Calculated properties

According to r2SCAN, LiGeSe₂ (space group No. 2) has a volume of 23.8 Å³/atom. In the lab, it shows a volume of 23.17 Å³/atom (296 K, diffraction).

At the r2SCAN level, Sr₂Ag₂Ge (space group No. 12) shows a volume of 28.7 Å³/atom.

According to r2SCAN+rVV10, CsK₂CuS₂ (space group No. 58) has a volume of 30.3 Å³/atom.

At the r2SCAN level, Gd₃AsS₂ (space group No. 164) shows a volume of 23.1 Å³/atom.